Calculated properties

Sc2PdSb3 in P-4m2, +0.75% biaxial strain in the (001) plane
functional: DFT-PBEsol
density of states within about 0.2 eV of the Fermi level: 0.674 states/eV per atom
energy relative to the unstrained cell: 1.173 meV/atom
mean in-plane stress, positive in tension: 0.972 GPa

Ta₂Ir in I4/mmm, tetragonal, -1% [001] uniaxial strain
functional: MS2
density of states within about 0.2 eV of the Fermi level: 0.950 states/eV per atom
mean Fermi velocity: 3.699 10⁵ m/s
energy relative to the unstrained cell: 1.426 meV/atom
uniaxial stress, positive in tension: -2.388 GPa

Mg2Cd3InCu2 in C222
functional: vdW-DF-C09
density of states within about 0.2 eV of the Fermi level: 0.297 states/eV per atom

Mn₃Fe₃Pt₂Ni₂ in P4mm, tetragonal, 1.5 GPa
functional: HSE03
density of states within about 0.2 eV of the Fermi level: 0.345 states/eV per atom
spin polarisation near the Fermi level: -33.39 %
largest spin moment on one atom: 4.066 μB

In₄SbSe₃ in I4/mmm, tetragonal, (001)-plane biaxial strain: -1%
functional: MS-PBEl
density of states within about 0.2 eV of the Fermi level: 0.366 states/eV per atom

YbBiO₂ in R-3m, rhombohedral
functional: OFR2
density of states within about 0.2 eV of the Fermi level: 0.284 states/eV per atom
mean Fermi velocity: 5.252 10⁵ m/s

BaZnBiSb in I4/mmm, tetragonal
functional: DFT-HSE06
density of states within about 0.2 eV of the Fermi level: 0.131 states/eV per atom

WNbPt₂ in Cmmm, orthorhombic
functional: DFT-PBEsol
density of states within about 0.2 eV of the Fermi level: 0.755 states/eV per atom
mean Fermi velocity: 4.225 10⁵ m/s
shear modulus (Hill average): 144.2 GPa
Young's modulus (Hill average): 371.5 GPa
Poisson's ratio (Hill average): 0.288
longitudinal speed of sound in a polycrystal: 5.194 km/s

BaAuGa₂ in Cmcm, orthorhombic, lattice fixed to that of BaCuGa₂
functional: DFT-PBEsol
density of states within about 0.2 eV of the Fermi level: 0.408 states/eV per atom
shear modulus (Hill average): 24.77 GPa
Young's modulus (Hill average): 66.99 GPa
Poisson's ratio (Hill average): 0.352
longitudinal speed of sound in a polycrystal: 3.489 km/s
transverse speed of sound in a polycrystal: 1.666 km/s

TiSn₂S₂Te₂Se₂ in C2/m, monoclinic
functional: HSE06+D3(BJ)
remark: doubtful
density of states within about 0.2 eV of the Fermi level: 0.130 states/eV per atom

Cu₂Al₃ in P-3m1, trigonal, (10-10)-plane biaxial strain: -1.6%
functional: MN15-L
density of states within about 0.2 eV of the Fermi level: 0.215 states/eV per atom

Sc2S in P63mc, at 3 GPa
functional: DFT-HSE06
density of states within about 0.2 eV of the Fermi level: 0.640 states/eV per atom

AgMnS2 in P63/mmc, on the lattice of AgNiS2
functional: DFT-PBEsol
remark: doubtful
density of states within about 0.2 eV of the Fermi level: 0.390 states/eV per atom

BaIr₂BAs in I4mm, tetragonal, shear strain of +1.8% between the [110] and [001] directions
functional: MS-B86bl
density of states within about 0.2 eV of the Fermi level: 0.277 states/eV per atom
energy relative to the unstrained cell: 0.779 meV/atom
shear stress: 0.716 GPa

RuCo₃ in P-6m2, hexagonal
functional: DFT-PBEsol
density of states within about 0.2 eV of the Fermi level: 1.010 states/eV per atom
mean Fermi velocity: 3.403 10⁵ m/s
spin polarisation near the Fermi level: -20.88 %
largest spin moment on one atom: 1.612 μB
magnetocrystalline anisotropy (positive for an easy axis): -0.063 meV/atom
magnetocrystalline anisotropy per volume (positive for an easy axis): -0.897 MJ/m³

AlB2-type CrB₂ in P6/mmm, hexagonal, (0001)-plane biaxial strain: +3%
functional: LDA (VWN)
density of states within about 0.2 eV of the Fermi level: 0.838 states/eV per atom
mean Fermi velocity: 2.819 10⁵ m/s
largest spin moment on one atom: 0.000 μB
experiment: CrB2 (P6/mmm): ordered moment 0.5 μB (for Cr, in a cycloidal order, by neutron scattering, on a very thin sample)

BaZnGa2In in I-4m2, on the lattice of BaZnGa2Al
functional: SOGGA
density of states within about 0.2 eV of the Fermi level: 0.273 states/eV per atom

TaTiSi₃C₅ in Cm, monoclinic
functional: DFT (LDA)
density of states within about 0.2 eV of the Fermi level: 0.189 states/eV per atom

BaIrPtS₆ in P312, trigonal
functional: DFT-PBEsol
density of states within about 0.2 eV of the Fermi level: 0.893 states/eV per atom

TiAl2 in Cmmm
functional: r2SCAN-L
density of states within about 0.2 eV of the Fermi level: 0.430 states/eV per atom

Ta6V2Pt in Immm
functional: GAM
density of states within about 0.2 eV of the Fermi level: 0.945 states/eV per atom

La₄Ag₅Au in Amm2, orthorhombic
functional: DFT-r2SCAN
density of states within about 0.2 eV of the Fermi level: 0.818 states/eV per atom
shear modulus (Hill average): 14.57 GPa
Young's modulus (Hill average): 40.08 GPa
Poisson's ratio (Hill average): 0.375
longitudinal speed of sound in a polycrystal: 2.987 km/s
transverse speed of sound in a polycrystal: 1.335 km/s

TiBi in Pm-3m
functional: DFT-PBEsol
density of states within about 0.2 eV of the Fermi level: 1.371 states/eV per atom
mean Fermi velocity: 3.236 10⁵ m/s

Bi2Te3-type In2Te3 in R-3m, +2.25% uniaxial strain along [11-20], other dimensions held
functional: HSE06+D3(BJ)
density of states within about 0.2 eV of the Fermi level: 0.171 states/eV per atom
energy relative to the unstrained cell: 3.924 meV/atom
uniaxial stress, positive in tension: 1.852 GPa

BaYPt₄ in F-43m, cubic
functional: DFT-PBEsol
density of states within about 0.2 eV of the Fermi level: 0.691 states/eV per atom
shear modulus (Hill average): 59.94 GPa
Young's modulus (Hill average): 159.8 GPa
elastic constant C11: 221.1 GPa
elastic constant C12: 127.8 GPa
elastic constant C44: 70.93 GPa

fcc Ir in Fm-3m, cubic, (110)-plane biaxial strain: +1.5%
functional: DFT (LDA)
density of states within about 0.2 eV of the Fermi level: 0.907 states/eV per atom
mean Fermi velocity: 7.923 10⁵ m/s
energy relative to the unstrained cell: 16.15 meV/atom
mean in-plane stress, positive in tension: 12.12 GPa

CaYZn₂Ga₂ in P-3m1, trigonal, (0001)-plane biaxial strain: -1%
functional: r2SCAN-L
density of states within about 0.2 eV of the Fermi level: 0.411 states/eV per atom

HfRhAgSn in F-43m, cubic
functional: BLYP
density of states within about 0.2 eV of the Fermi level: 0.385 states/eV per atom
mean Fermi velocity: 3.323 10⁵ m/s

MoCo7 in Pmmm
functional: GAM
density of states within about 0.2 eV of the Fermi level: 1.228 states/eV per atom
spin polarisation near the Fermi level: -54.48 %
largest spin moment on one atom: 1.911 μB

Y2Sc2O in P4/mmm, at 2 GPa
functional: rev-vdW-DF2
density of states within about 0.2 eV of the Fermi level: 1.068 states/eV per atom

NbNi₂Cu₃Al₂ in P3m1, trigonal
functional: TM
density of states within about 0.2 eV of the Fermi level: 0.514 states/eV per atom

L12 TiPd₃
functional: GW (G0W0 from PBE)
density of states within about 0.2 eV of the Fermi level: 0.328 states/eV per atom
mean Fermi velocity: 2.776 10⁵ m/s